Simulation summary

Within PBE, NiFe (P-6m2) is found to have a total magnetic moment per atom of 1.62 μ_B/atom. In the lab, NiFe (alloy, Fm-3m) shows a saturation moment per atom of 1.64 μB (magnetic induction).